First-principles data

| compound | space group | measured | theory | remark | bulk over shear modulus | longitudinal sound speed [km/s] | transverse sound speed [km/s] | mean sound speed [km/s] | Debye temperature [K] | minimum lattice thermal conductivity [W/(m K)] |
|---|---|---|---|---|---|---|---|---|---|---|
| Ti6GaC3 | P21/m | - | r²SCAN | metallic, and in good metals electrons carry most of the heat | 1.87 | 7.28 | 4.06 | 4.52 | 571 | 1.5 |
| TaPdTe5 | Cmcm | Debye temperature 161.4 K (layered orthorhombic, calorimetric, specific heat) | r²SCAN+rVV10 | metallic, and in good metals electrons carry most of the heat | 1.98 | 2.72 | 1.50 | 1.67 | 163 | 0.34 |
| tetragonal Sc5IrAg4 | P4/mmm | - | r²SCAN | metallic, and in good metals electrons carry most of the heat | 3.26 | 4.39 | 2.05 | 2.31 | 257 | 0.66 |
| triclinic C14H14CuN4O6 | P-1 | - | r²SCAN+rVV10 | - | 2.31 | 3.87 | 2.03 | 2.27 | 316 | 0.97 |